Calculated properties

* ZnGa$_2$AsP$_2$H$_3$Se (space group Cmc2$_1$, no. 36): HSE06 calculated smallest valence-to-conduction band separation at the same k-point 2.44 eV, ρ 3.81 g/cm3, energy above the lowest-energy combination of other phases 61 meV per atom
* NaAgMgTe$_2$ (space group P3m1, no. 156): HSE06 calculated smallest valence-to-conduction band separation at the same k-point 1.72 eV
* GaNbCl$_6$ (space group R$\bar{3}$, no. 148): r2SCAN+D4 calculated smallest valence-to-conduction band separation at the same k-point 2.35 eV
* K$_2$PdCl$_4$ (space group P4/mmm, no. 123): HSE06 calculated smallest valence-to-conduction band separation at the same k-point 3.12 eV; vs lab value: optical gap 1.83 eV (single crystal, 8 K, optical absorption)
* CsZrF$_5$ (space group P4/m, no. 83): r2SCAN+rVV10 calculated smallest valence-to-conduction band separation at the same k-point 6.84 eV
* CuWO$_2$(AsO$_4$) (space group Pnma, no. 62): HSE06 calculated smallest valence-to-conduction band separation at the same k-point 2.71 eV
* SnPO$_3$F (space group P2$_1$/c, no. 14): HSE06 calculated smallest valence-to-conduction band separation at the same k-point 4.45 eV
* CdInGaS$_4$ (space group R3m, no. 160): HSE06+D3 calculated smallest valence-to-conduction band separation at the same k-point 1.45 eV, ρ 4.52 g/cm3, energy above the lowest-energy combination of other phases 92 meV per atom; vs lab value: CdInGaS4 (hexagonal): density 4.23 g/cm³; CdInGaS4 (phase not stated): smallest direct gap 2.85 eV (single crystal, 77 K, optical absorption edge)
* orthorhombic Cs2AgPdI5 (space group Pmm2): HSE06 calculated smallest valence-to-conduction band separation at the same k-point 1.75 eV
* Cs2NbSbO6 (space group P21/m): HSE06 calculated smallest valence-to-conduction band separation at the same k-point 4.54 eV
* IrSeBr (space group F$\bar{4}$3m, no. 216): HSE06 calculated smallest valence-to-conduction band separation at the same k-point 1.95 eV
* InGa$_2$AsP$_2$ (space group Imm2, no. 44): HSE06 calculated smallest valence-to-conduction band separation at the same k-point 1.60 eV
* CuMgBO$_3$ (space group P2$_1$/m, no. 11): HSE06 calculated smallest valence-to-conduction band separation at the same k-point 2.68 eV
* CaBeB$_2$O$_5$ (space group I$\bar{4}$, no. 82): HSE06 calculated smallest valence-to-conduction band separation at the same k-point 5.89 eV
* AgZnVO$_4$ (space group I$\bar{4}$, no. 82): HSE06 calculated smallest valence-to-conduction band separation at the same k-point 3.84 eV
* Li$_4$BN$_2$(N$_3$) (space group Cmmm, no. 65): HSE06 calculated smallest valence-to-conduction band separation at the same k-point 3.42 eV, ρ 1.45 g/cm3, energy above the lowest-energy combination of other phases 56 meV per atom
* Ce$_2$N$_2$Te (space group I4/mmm, no. 139): HSE06 calculated smallest valence-to-conduction band separation at the same k-point 1.47 eV
* Sn6SiO8 (space group F-43m): HSE06 calculated smallest valence-to-conduction band separation at the same k-point 2.44 eV
* KBeAs (space group P63/mmc): HSE06 calculated smallest valence-to-conduction band separation at the same k-point 1.77 eV
* AuBI4 (space group P-42c): HSE06 calculated smallest valence-to-conduction band separation at the same k-point 2.86 eV
* CsBi$_3$S$_5$ (space group Pnma, no. 62), spin-unpolarized: r2SCAN+rVV10 calculated smallest valence-to-conduction band separation at the same k-point 1.72 eV
* Sr3BiN (space group Pm-3m): HSE06 calculated smallest valence-to-conduction band separation at the same k-point 0.92 eV; vs lab value: band gap 0.89 eV (powder, diffuse reflectance)
* thoreaulite (SnTa$_2$O$_6$): HSE06 calculated smallest valence-to-conduction band separation at the same k-point 3.05 eV
* Te$_3$Cl$_2$ (space group P2$_1$/c, no. 14): HSE06 calculated smallest valence-to-conduction band separation at the same k-point 2.03 eV; vs lab value: band gap 1.35 eV (single crystal, electrical conductivity vs temperature)